DFT results

tetragonal BaTiO3 (P4mm), +3.6% shear strain between [110] and [001] by GGA-PBEsol (remark: without LO-TO splitting) → highest-frequency Γ mode without LO–TO splitting 543 cm⁻¹; vs lab value: unstrained BaTiO3 (P4mm): highest zone-centre phonon = 515 cm⁻¹ (single crystal, Raman)